Simulation summary

HfO$_{6}$Pb$_{2}$Ti [P4/mmm] was studied in PBEsol (remark: doubtful), where its volume equals 13.1 Å3/atom.
Ga$_{3}$InP$_{4}$ [R3m] ((0001) in-plane biaxial strain of +3%) was studied in GFN1-xTB (tight binding), where its volume equals 24.2 Å3/atom.
Within PBEsol, Al$_{3}$As$_{3}$B$_{2}$P$_{2}$ [Imm2] is found to have a volume of 18.0 Å3/atom.
Al$_{4}$As$_{5}$Ga [R3m] was studied in GFN1-xTB (tight binding), where its volume equals 22.1 Å3/atom.
Within PET-OMAD-S (machine-learned potential), Si$_{4}$TiZr [F222] ((001) in-plane biaxial strain of +0.8%) is found to have a volume of 15.3 Å3/atom.
Experiment gives HfO4Si (I41/amd) a volume of 10.73 Å³/atom (diffraction). Within PBEsol, HfO$_{4}$Si [Fmmm] is found to have a volume of 23.5 Å3/atom.
When CaMoO3 (Pnma) at ambient pressure is measured, the volume is 11.84 Å³/atom (diffraction). CaMoO3 [Pm-3m] (at 20 GPa) was studied in PET-OMAD-S (machine-learned potential), where its volume equals 11.0 Å3/atom.
In3AuSn [Cm] (-1% uniaxial strain along [010]) was studied in PBE, where its volume equals 26.4 Å3/atom.
ReSiTi [P-62m] was studied in optB88-vdW, where its volume equals 14.5 Å3/atom.
In the lab, KLuS2 (R-3m) at ambient pressure shows a volume of 24.61 Å³/atom (301 K, diffraction). KLuS$_{2}$ [R-3m] (pressurized to 0.5 GPa) was studied in LDA, where its volume equals 22.8 Å3/atom.
cubic Br$_{3}$CsSn was studied in PET-OMat-S (machine-learned potential), where its volume equals 41.1 Å3/atom.
Within PBE, AlGaO$_{3}$ [R3m] is found to have a volume of 10.0 Å3/atom.
Al$_{9}$NbTa$_{2}$ [Fmmm] (uniaxial strain ε = +1.6% along [001]) was studied in PBE, where its volume equals 16.2 Å3/atom.
Ba$_{4}$Hf$_{3}$S$_{12}$Zr [P-1] (uniaxial strain ε = -3% along [001]) was studied in PBEsol, where its volume equals 23.6 Å3/atom.
Within vdW-DF-cx, In$_{2}$PSb [R3m] is found to have a volume of 30.6 Å3/atom.
Within PBEsol, BaO$_{6}$SnSrTi [Pmm2] is found to have a volume of 13.1 Å3/atom.